[r2SCAN] Ni4CaO8 (R-3m, #166), phosphorus on the oxygen site (site 1 of 2), on 1 of 16 sublattice sites: total spin moment per cell = 3.006 μB, largest atomic spin magnetic moment = 1.634 μB
[AM05] BiGaCdTe (Cm, #8): average DOS within approximately ±0.4 eV of the Fermi level = 0.074 states/eV per atom
[rev-vdW-DF2] Pd4W, (001)-cut slab, thickness t ≈ 8 Å: workfunction = 5.14 eV
[HSE06] Al4Pt2Ru (R-3m, #166), cobalt on the platinum site, on 1 of 8 sublattice sites: average DOS within approximately ±0.4 eV of the Fermi level = 0.287 states/eV per atom
[LDA] ZnCd2MgTeS3 (Cm, #8) (remark: doubtful: it includes the strain energy of another functional's geometry): ΔH_f = -0.77 eV atom⁻¹
[PBEsol] TaTiC2 (P4mm, #99), tungsten on the tantalum site (site 1 of 3), on 1 of 12 sublattice sites: average DOS within approximately ±0.4 eV of the Fermi level = 0.287 states/eV per atom
[PBEsol] AlFeRuTa (F-43m, #216), (110)-oriented surface, film 17.0 angstroms in thickness: surface energy = 2.98 J m⁻²
[rVV10] 4Hc-tantalum diselenide (P63mc, #186), scandium on the tantalum site (site 1 of 2), on 1 of 12 sublattice sites: average DOS within approximately ±0.4 eV of the Fermi level = 0.659 states/eV per atom
[HSE03] AsSe2 (C2, #5): theoretical electronic band gap = 1.72 eV
[PBEsol] Cr5V (Cmmm, #65), (010)-oriented surface, film 6.0 angstroms in thickness: workfunction = 4.97 eV
[r2SCAN] chalcopyrite MgSiP2 (I-42d), Ir substituting for Mg, 1 in 10: energy of substitution = 2.19 eV
[PBEsol] AlCu2 (P-3m1, #164): cell volume per atom = 12.3 Å³/atom
[LDA] Sn4Sr4O11 (Pm, #6), lead on the tin site (5-fold site), 25% Pb doping: theoretical maximum gap around the Fermi energy = 0.562 eV, theoretical HOMO-LUMO gap = 0.562 eV
[EAM (force field)] Cu2Ti (P63/mmc, #194): arithmetic mean of the Voigt and Reuss shear moduli = 49.04 GPa, Young's modulus (Voigt–Reuss–Hill average) = 130.1 GPa, elastic constant C11 = 199.4 GPa, elastic constant C12 = 90.32 GPa, elastic constant C13 = 83.39 GPa, elastic constant C33 = 214.7 GPa
[r2SCAN] WMg3N4 (Pmn21, #31), vanadium on the tungsten site, on 1 of 4 sublattice sites: theoretical maximum gap around the Fermi energy = 3.204 eV, theoretical HOMO-LUMO gap = 0.088 eV
[r²SCAN+D3(BJ)-ATM] Cd2Rb2SSe2 (C2/m, #12): m_e* = 0.24 m_e
[HISS] Mo2V7 (C2/m, #12), (100)-oriented surface, film 4.5 angstroms in thickness: theoretical electronic band gap = 0.00 eV
[SCAN+rVV10] vanadium(V) oxide (V2O5) (Fdd2, #43), neutral hydrogen interstitial, cell size N_atoms = 28: total spin moment per cell = 1 μB, largest atomic spin magnetic moment = 0.776 μB
[r²SCAN+rVV10] Ga2Zn3Mg (Immm, #71), tin on the magnesium site, on 1 of 6 sublattice sites (remark: doubtful: it includes the strain energy of another functional's geometry): energy of substitution = 1.31 eV
[r2SCAN] NiKCsCl5 (Imm2, #44): mean interatomic distance between cesium and its 10 nearest neighbouring atoms = 3.530 Å
[r2SCAN] Al6NbTi5 (Immm, #71), (001)-oriented surface, film 5.9 angstroms in thickness: workfunction = 4.09 eV
[AM05+U+SOC] fergusonite gadolinium niobate: theoretical maximum gap around the Fermi energy = 3.463 eV, theoretical HOMO-LUMO gap = 3.463 eV [experiment: band gap = 4.93 eV (monoclinic fergusonite, powder, UV-vis diffuse reflectance)]
[PBEsol] delta-Ni2Al3 (P-3m1, #164), (11-20)-oriented surface, film 4.0 angstroms in thickness: workfunction = 4.62 eV
[LDA] Zr3O (P6322, #182), nickel on the zirconium site, on 1 of 18 sublattice sites: average DOS within approximately ±0.4 eV of the Fermi level = 0.746 states/eV per atom
[r2SCAN] Al4CoRh2 (P4/mmm, #123): unit-cell parameter a = 4.149 Å, lattice parameter c = 5.720 Å
[GAM] Ni16RhIrTa4 (P-1, #2) (remark: doubtful: the average over energy may be far from the value at the Fermi level itself, and can even change the other way): average DOS within approximately ±0.4 eV of the Fermi level = 1.029 states/eV per atom
[BLYP] RhCu5 (P4/mmm) (remark: doubtful: it includes the strain energy of another functional's geometry): ΔH_f = 0.08 eV atom⁻¹
[HSE06] CoSe (R-3m), sheet, 4 layers: workfunction = 4.53 eV
[r2SCAN] Zr2NbAu (P4/mmm): unit-cell parameter a = 3.446 Å, lattice parameter c = 6.727 Å, theoretical density = 9.817 g cm⁻³, mean nearest-neighbour (NN) spacing = 2.949 Å, shortest interatomic distance = 2.937 Å
[PBEsol] Y3Se2 (R-3c, #167): frequency of the lowest Γ-point optical mode (negative values denote imaginary frequencies) = 50.56 cm-1
[PBEsol] Cd3ZnS2Te2 (P3m1), (11-20) surface, 10.7 Å film: surface energy = 0.24 J m⁻²
[r2SCAN] In2GaPAs2 (Pm), neutral P-on-As antisite (site 1 of 4), 24-atom cell: mean radial displacement of the defect's first coordination shell (positive outward) = -0.052 Å, maximum host-atom displacement Δr_max = 0.070 Å